Simulation summary

[DFT (r2SCAN)] Cs₂CrO₄ in C2/m: calculated VBM–CBM gap = 3.44 eV
[B3LYP] spinel ZnSc₂S₄: calculated VBM–CBM gap = 2.01 eV; vs experiment: band gap = 2.07 eV (powder, diffuse reflectance)
[r2SCAN+rVV10] K₂WCl₆ in I4/mmm: calculated VBM–CBM gap = 0.18 eV
[DFT (r2SCAN)] FePO4 in C222: calculated VBM–CBM gap = 2.54 eV
[hybrid DFT (HSE06)] CsNaSn₂Se₅ in Cc: calculated VBM–CBM gap = 1.67 eV
[hybrid DFT (HSE06)] CdGeSeBr₂ in Cmcm: calculated VBM–CBM gap = 2.81 eV
[hybrid DFT (HSE06)] Hg₂SiO₃(CO₃) in Pmc2₁: calculated VBM–CBM gap = 3.48 eV
[optB86b-vdW] LiOH·H₂O in C2/m: calculated VBM–CBM gap = 4.86 eV
[hybrid DFT (HSE06)] MnSO4 in Cmcm: calculated VBM–CBM gap = 5.96 eV
[hybrid DFT (HSE06)] TlIn₃S₅ in C2/m: calculated VBM–CBM gap = 2.54 eV
[r2SCANh] PtSiS in Pc: calculated VBM–CBM gap = 1.63 eV
[hybrid DFT (HSE06)] KMnO4 in I41/a: calculated VBM–CBM gap = 3.18 eV